Computed values

Within rev-vdW-DF2, MgAl2Se4 (R-3m, no. 166) (remark: without LO-TO splitting) is found to have a top zone-centre optical mode of 461 cm^-1.
SrPb2Br5Cl (Cm, no. 8) was studied in r2SCAN meta-GGA (remark: without LO-TO splitting), where its top zone-centre optical mode equals 185 cm^-1.
Within DFT (PBEsol), Sr2RhAg (P4/mmm, no. 123) (remark: without LO-TO splitting) is found to have a top zone-centre optical mode of 151 cm^-1.
LiNbO3-type MgTiO3 (-1% uniaxial deformation along [0001]) was studied in DFT (PBEsol) (remark: without LO-TO splitting), where its top zone-centre optical mode equals 783 cm^-1. Experimentally, unstrained MgTiO3 (R-3) has a highest zone-centre phonon of 714 cm⁻¹ (powder, 293 K, Raman spectroscopy).
Within PET-MAD-S 1.6 (machine-learned potential), Sc2Zr3Zn2 (R3m, no. 160) (remark: without LO-TO splitting) is found to have a top zone-centre optical mode of 222 cm^-1.
Mg3BAsO3 (P63/mmc) was studied in PET-OMAD-S+D3(BJ) (machine-learned potential) (remark: without LO-TO splitting), where its top zone-centre optical mode equals 1413 cm^-1.
Cd2HgZnTe4 (P3m1, no. 156) (sheared by +4.5% between the [0001] and [11-20] axes) was studied in Stillinger-Weber (force field) (remark: without LO-TO splitting), where its top zone-centre optical mode equals 262 cm^-1.
Cd2Zn3S2Se3 (Imm2, no. 44) (under biaxial strain of +1.5% in the (001) plane) was studied in r2SCAN meta-GGA (remark: without LO-TO splitting), where its top zone-centre optical mode equals 293 cm^-1.